Simulation summary

C2H6O2S (No. 63) / HSE06+D3 (remark: doubtful: two programs disagree under rVV10) / cell volume per atom: 9.2 Å^3/atom; vs observed: volume 9.22 Å³/atom (4 K, diffraction)
yttrium platinum borocarbide (No. 139), ε = +2% along [001], all other strain components zero / HISS+SOC / computed electronic band gap: 0.00 eV; vs observed: unstrained YPt2B2C (LuNi2B2C type, I4/mmm): band gap 0 eV (a metal, no gap)
Ag2InGaO4 (No. 164) / HSEsol / computed electronic band gap: 1.67 eV
HfRuSi (No. 189) / DFT-LDA (remark: doubtful: it includes the strain energy of another functional's geometry) / E_f: -0.96 eV/atom
Li2ZnSiTe4 (No. 1) / SevenNet-0 (machine-learned potential) / Voigt–Reuss–Hill shear modulus: 6.20 GPa / E_VRH: 16.56 GPa / Poisson's ratio ν_H in the Hill approximation: 0.335 / longitudinal sound speed in the polycrystalline material: 2.375 km s⁻¹ / aggregate shear-wave velocity V_S: 1.183 km s⁻¹ / Debye temperature (elastic): 128.7 K
Ca3MgMo4O16 (No. 5), +4.5% shear deformation between [001] and [010] / HSE06 hybrid DFT / computed smallest valence-to-conduction band gap at the same k-point: 4.356 eV
KGaSe2 (No. 122) / DFT (PBEsol) / elastic stiffness coefficient c44: 13.02 GPa
Ge2STe (No. 122) / DFT (PBEsol) / mean density of states in a window of roughly ±0.2 eV centred on E_F: 0.372 states/eV per atom
V3PdN (No. 221) / r2SCAN meta-GGA / cell volume per atom: 12.0 Å^3/atom
W3Pd2 (No. 139), +1% biaxial strain parallel to (110) / r2SCAN meta-GGA / out-of-plane strain ε_⊥ for the (110) orientation: -1.609 %
Ba2UMnS6 (No. 225), uniaxially strained by +1% along [110] / TASK / net magnetic moment μ: 0.50 μB/atom
orthorhombic indium vanadate, +2% biaxial strain parallel to (001) / DFT (PBEsol) / cell volume per atom: 13.9 Å^3/atom; vs observed: unstrained InVO4 (Cmcm): volume 13.53 Å³/atom (diffraction)